Computed values

At the r2SCAN meta-GGA level, Fe2AlGe (Fmm2) (no spin) shows an electronic density of states near the Fermi level (within about 0.4 eV) of 0.837 states/eV per atom. At the r2SCAN meta-GGA level, Mn<sub>2</sub>MoN (R3m, no. 160) (-1% (11-20) biaxial strain) shows a net magnetization of 1.03 μ_B/atom. According to DFT (PBEsol), C<sub>5</sub>CrSi<sub>2</sub>Ta<sub>2</sub> (P3m1, no. 156) (remark: doubtful) has an electronic density of states near the Fermi level (within about 0.4 eV) of 0.330 states/eV per atom, an electron spin polarization in an energy window around E<sub>F</sub> of 1.03 % and a largest atomic spin magnetic moment of 1.933 μ_B. According to HLE17, Hf<sub>2</sub>Pt<sub>2</sub>S<sub>3</sub>Se<sub>5</sub> (P3m1, no. 156) (at 2 GPa) has a calculated band gap of 0.16 eV. At the TM level, AlLaPbS<sub>4</sub> (P2<sub>1</sub>/m, no. 11) (with the lattice vectors of BaLaAlS<sub>4</sub>) shows a calculated minimum direct energy gap of 2.458 eV. At the r2SCAN meta-GGA level, CGe<sub>3</sub>Si<sub>2</sub> (P3m1, no. 156) (+4.5% [11-20]/[0001] shear strain) shows an electronic density of states near the Fermi level (within about 0.2 eV) of 0.093 states/eV per atom, a strain energy of 6.987 meV per atom and a shear stress τ of 2.762 GPa. At the HISS level, COSe (R3m, no. 160) shows a calculated band gap of 5.73 eV. At the SevenNet-0 (machine-learned potential) level, KIrF6 (R-3m) shows a V/N of 16.1 Å³ per atom. At the r2SCAN meta-GGA level, Ni2Mo3O8 (P63mc) (+2% uniaxial strain along [0001], other dimensions held) (remark: doubtful: a label or description may not fit the structure that was computed) shows an electronic density of states near the Fermi level (within about 0.4 eV) of 0.256 states/eV per atom, an electron spin polarization in an energy window around E<sub>F</sub> of -67.24 %, a largest atomic spin magnetic moment of 1.654 μ_B, a strain energy of 2.619 meV per atom and an applied uniaxial stress (σ > 0 for tension) of 4.257 GPa. Experimentally, unstrained Ni2Mo3O8 (hexagonal, polar honeycomb M2Mo3O8 type, P63mc) has an ordered moment of 1.1 μB (single crystal, for Ni, 2 K, single-crystal neutron diffraction). At the r2SCAN meta-GGA level, Au<sub>2</sub>Ta (P6/mmm, no. 191) shows an elastic-constant Debye temperature T<sub>D</sub> of 241.8 K. At the DFT (PBEsol) level, AsGeLa<sub>4</sub>Te<sub>2</sub> (P2/m, no. 10) (-1% (010) biaxial strain) shows a V/N of 30.5 Å³ per atom. At the WC level, hcp Zn shows a V/N of 14.2 Å³ per atom. Experiment gives Zn (P63/mmc) a volume of 15.21 Å³/atom (diffraction). At the r2SCAN meta-GGA level, Cu<sub>2</sub>La<sub>3</sub>Zn<sub>4</sub> (C2/m, no. 12) shows a shortest La–X distance (X in the first shell) of 3.129 Å and a longest La bond length in the first coordination shell of 3.720 Å. At the rev-vdW-DF2 level, S<sub>5</sub>Se<sub>3</sub>TaW<sub>3</sub> (Cm, no. 8) ((100) biaxial strain, ε<sub>∥</sub> = +2%, ε<sub>⊥</sub> = 0) shows an electronic density of states near the Fermi level (within about 0.4 eV) of 0.268 states/eV per atom, a strain energy of 11.33 meV per atom and a ⟨σ<sub>∥</sub>⟩ (tension positive) of 4.691 GPa. According to DFT (PBEsol), tetragonal Mo2B (I4/mcm) (-3% biaxial strain in the (100) plane) (remark: doubtful: the k-mesh, or the interpolation on it, may be too coarse) has an electronic density of states near the Fermi level (within about 0.2 eV) of 0.683 states/eV per atom. At the r²SCAN+rVV10 level, Cl<sub>2</sub>PtS (P-1, no. 2) (-1.2% (100) biaxial strain) shows a strain energy of 0.714 meV per atom and a ⟨σ<sub>∥</sub>⟩ (tension positive) of -0.343 GPa. At the B1WC level, Ca<sub>2</sub>N<sub>3</sub>Nb (C2/c, no. 15) shows a calculated band gap of 3.44 eV. According to DFT (PBEsol), K2NiF4-type Ca<sub>2</sub>GeO<sub>4</sub> (+0.75% (100) biaxial strain) has a strong optical absorption onset E<sub>onset</sub> at 10 μm⁻¹ of 4.614 eV, an optical reflectivity at a wavelength of 589 nm of 12.35 %, a 589 nm refractive index of 2.083, an extinction coefficient k at 589 nm of 0.000, a 193 nm refractive index of 2.435 and an extinction coefficient k at 193 nm of 0.985. According to HSE06 hybrid DFT, tetragonal YMnFeGe2 (No. 119) has an electronic density of states near the Fermi level (within about 0.2 eV) of 0.393 states/eV per atom, an electron spin polarization in an energy window around E<sub>F</sub> of -23.53 % and a largest atomic spin magnetic moment of 3.567 μ_B. According to DFT (PBEsol), Pd3TeSe5 (R3) has a ΔH<sub>f</sub> of -0.34 eV per atom. According to MN12-SX, MgCu2SiSe4 (Pmn21) has a calculated minimum direct energy gap of 2.240 eV. At the DFT (PBEsol) level, Cr<sub>2</sub>GaNaO<sub>8</sub> (C2/m, no. 12) shows a CBM effective mass of 2.32 m₀. According to EAM (force field), Co2Ni3Pt3Al4 (Pm) (at 10 GPa) (remark: doubtful: it relaxed to a cell whose proportions differ from the given one's by over 8%) has a V/N of 12.7 Å³ per atom. At the TM level, MnRu<sub>3</sub> (Pmmn, no. 59) shows an electronic density of states near the Fermi level (within about 0.2 eV) of 0.925 states/eV per atom.